ordered Ta$_{0.5}$Nb$_{0.5}$C (R-3m), dilute solid solution of tellurium by DFT-r2SCAN -> Nb-site substitutional solution enthalpy of Te 5.93 eV, enthalpy of solution of Te substituting for Nb at the solubility limit 6.10 eV, relaxation volume of Te on the Nb site 5.4 Å³
SmNi2Sn2 (P21/m), (103) surface, no spin by DFT-r2SCAN -> work function 4.13 eV
AgPS (Pnma) by DFT-r2SCAN -> ρ 4.55 g/cm3, energy above the convex hull of competing phases 35 meV per atom, cohesive energy 3.23 eV/atom
Li2CdTiO4 (P4122) by DFT-r2SCAN -> B$_{0}$ 118 GPa
MnAl7Ti8N16 (P-1) by DFT-r2SCAN -> net magnetic moment μ 0.00 μB/atom
Ga$_{2}$BaAs$_{2}$ (P2$_{1}$/c) by DD-r2SCANH with spin-orbit coupling -> minimum direct energy gap less the fundamental gap with the dielectric-dependent hybrid DD-r²SCANH 0.14 eV
CoFe$_{14}$Ge (Cmmm) by DFT-r2SCAN (remark: 44% if the elements aren't told apart) -> percentage of total facet area from the dominant form in the equilibrium morphology 26 %
CsLuZnSe3 (Cmcm) by r2SCAN+rVV10 -> B$_{0}$ 31 GPa
alpha-MoO3 (Pnma) by r2SCAN+U -> V/N 13.0 Å^3/atom; vs lab value: volume = 12.68 Å³/atom (diffraction)
L12 Fe3Ga (Pm-3m), (221) surface by DFT-r2SCAN -> surface energy per unit area 2.20 J/m²
Cu2ZnSiTe4 (I-42m) by HSE06+D3 -> net magnetic moment μ 0.00 μB/atom
Na2NbI6 (R-3) by r2SCAN+rVV10 -> formation energy from the elements -0.94 eV/atom
BeCu$_{2}$GeTe$_{4}$ (I-42m), (2 1 1) surface plane by r2SCAN+rVV10 -> surface energy per unit area 0.53 J/m²
In$_{3}$CuP$_{2}$Te$_{2}$ (P-4m2), neutral Cu monovacancy, Cu-rich by DFT-r2SCAN -> ΔE$_{f}$ 0.28 eV
Sn$_{2}$O$_{3}$ (R-3) by r2SCAN+rVV10 -> formation energy from the elements -1.67 eV/atom
Ti$_{7}$MnCaSr$_{7}$O$_{24}$ (R3m) by r2SCAN+U+rVV10 -> V/N 11.7 Å^3/atom